| compound | space group | system | theory | remark | volume [Å³/atom] | observed |
|---|---|---|---|---|---|---|
| monoclinic ordered In0.25Ga0.75As0.5Sb0.25P0.25 | Pm, No. 6 | - | AM05 | - | 25 | - |
| cubic CaLaAuIn | F-43m, No. 216 | - | r2SCAN | - | 28 | - |
| D03 Mn3Si | - | -3.6% uniaxial strain along [001] | HSE06 | doubtful | 11 | unstrained Mn3Si (Fm-3m): volume 11.71 Å³/atom (diffraction) |
| orthorhombic Li2MgCl2Br2 | Cmmm, No. 65 | - | PBEsol+D3(BJ) | - | 20 | - |
| monoclinic Pd7PtB4 | Cm, No. 8 | - | PBEsol | - | 12 | - |
| rhombohedral HfWTi2C4 | R3m, No. 160 | - | PBEsol | - | 11 | - |
| monoclinic Be2Si2PBi3 | C2, No. 5 | - | PET-OMat-S (machine-learned potential) | - | 25 | - |
| rhombohedral SnCd3S2Se2 | R3m, No. 160 | - | r2SCAN+rVV10 | - | 22 | - |
| rhombohedral BaClBr | R-3m, No. 166 | - | SevenNet-0 (machine-learned potential) | - | 37 | - |
| rhombohedral BaSrCuGa | R3m, No. 160 | - | r2SCAN | - | 36 | - |
| trigonal In2AlN3 | P3m1, No. 156 | at 5 GPa | PBEsol+D3(BJ) | - | 13 | - |
| monoclinic Cu2Au2Ag | C2/c, No. 15 | -0.75% biaxial strain in the (001) plane | PET-OMat-S (machine-learned potential) | - | 15 | - |